DFT results

At the SevenNet-l3i5 (machine-learned potential) level, YSc2In2N5 (Imm2) (-0.5% uniaxial strain along [100]) shows an E_strain of 0.261 meV atom⁻¹ and a tension-positive uniaxial stress of -1.310 GPa.

According to DFT-PBEsol, PtSn₂Cs₂S₄ (Fmmm) has an enthalpy of formation of -0.6 eV/atom.

Experimentally, As2Te3 (C2/m) has a band gap of 1.0 eV (298 K). According to r2SCAN+D4, arsenic(III) telluride (C2/m) has a theoretical electronic band gap of 0.5 eV.

Experimentally, unstrained Bi2Te2S (R-3m) has a volume of 32.29 Å³/atom (diffraction). At the PET-OMAD-S+D3(BJ) (machine-learned potential) level, Bi2Te2S (R-3m) (+3.6% biaxial strain in the (0001) plane) shows a V/N of 29 Å^3/atom.

At the PBE+D3(BJ) level, WMoSe4 (P-6m2) (+1.5% biaxial strain in the (0001) plane) (remark: without LO-TO splitting) shows a maximum zone-center phonon frequency (no LO-TO splitting) of 344 cm⁻¹.

Experimentally, WS2 (P63/mmc) at ambient pressure has a band gap of 1.32 eV (indirect, bulk). According to GW (G₀W₀@LDA), WS2 (P63/mmc) (at 1 GPa) has a theoretical electronic band gap of 1.2 eV.

According to MACE-MPA-0 (machine-learned potential), Th2CeO6 (Immm) (+1.6% uniaxial strain along [001], other dimensions held) has an E_strain of 3.239 meV atom⁻¹ and a tension-positive uniaxial stress of 4.434 GPa.

According to DFT-PBEsol, GeNiSi (F-43m) has a cell parameter a of 5.539 angstrom, a D_calc of 6.232 g/cm^3, a mean NN distance of 2.398 angstrom, a shortest Ge nearest-neighbour distance of 2.398 angstrom and a longest Ge–X distance (X = first-shell neighbor) of 2.398 angstrom.